Calculated properties

With rVV10, we obtain for Al4B24CN27 [P1] a calculated largest eigenvalue gap in the neighborhood of the Fermi level of 2.223 eV and a calculated gap between the highest occupied and lowest unoccupied levels of 1.095 eV.

Calculations on Ge5S2Te3 [Cm] with HSE06@PBE yield a calculated largest eigenvalue gap in the neighborhood of the Fermi level of 0.735 eV and a calculated gap between the highest occupied and lowest unoccupied levels of 0.735 eV.

Calculations on neutral antisite Br on the I sublattice (site 1 of 3) in Bi₂BrI₅ [Cm] (24-atom supercell) with r²SCAN+D3(BJ) yield a calculated largest eigenvalue gap in the neighborhood of the Fermi level of 2.538 eV and a calculated gap between the highest occupied and lowest unoccupied levels of 2.538 eV.

Measurements on undoped WMoS4 (alloy, P63/mmc) find a band gap of 1.4 eV (photoluminescence at ambient conditions). Calculations on Nb substituting for Mo in WMoS4 [P-6m2] (under +2% of biaxial strain in the (0001) plane, 1 in 4) with PBE+D3(BJ) yield a calculated largest eigenvalue gap in the neighborhood of the Fermi level of 0.605 eV and a calculated gap between the highest occupied and lowest unoccupied levels of 0.000 eV.

Calculations on a neutral O vacancy (next to 1 Al, 2 Ga and 3 Li) in Li3GaAl2O6 [C2/m] (36-atom cell) with PBE+D3 yield a calculated largest eigenvalue gap in the neighborhood of the Fermi level of 3.286 eV and a calculated gap between the highest occupied and lowest unoccupied levels of 3.286 eV.

Calculations on Sn substituting for Sb (site 3 of 4) in Ge2Sb4SeTe7 [P1] (1 in 8) with r²SCAN+rVV10 yield a calculated largest eigenvalue gap in the neighborhood of the Fermi level of 0.251 eV and a calculated gap between the highest occupied and lowest unoccupied levels of 0.000 eV.

In experiments on undoped SiO2 (quartz, P3121), the band gap is 9.0 eV (approximate). With r²SCAN, we obtain for a neutral O monovacancy (site 2 of 2) in SiO₂ [P6₃22] (36-atom supercell) a calculated largest eigenvalue gap in the neighborhood of the Fermi level of 5.921 eV and a calculated gap between the highest occupied and lowest unoccupied levels of 5.921 eV.

Calculations on Al4PAs2Sb [Pmm2] with HSE06@PBE yield a calculated largest eigenvalue gap in the neighborhood of the Fermi level of 1.290 eV and a calculated gap between the highest occupied and lowest unoccupied levels of 1.290 eV.